Computed values

We ran DFT-PBEsol on MnCrGa$_{2}$ (space group Fm$\bar{3}$m, #225) (+2.25% shear strain between [110] and [001]) and found that its DOS within ~0.2 eV of E$_{F}$ is 0.641 states/eV per atom, its ⟨v$_{F}$⟩ is 3.444 10⁵ m/s, its spin polarisation of the electronic states near the Fermi level is -54.60 % and its maximum site-projected spin moment is 2.067 Bohr magnetons. When luberoite (Pt$_{5}$Se$_{4}$) is calculated with DFT (r2SCAN), the mean atomic volume is 19 Å³/atom. When it is measured, the volume is 18.35 Å³/atom (diffraction).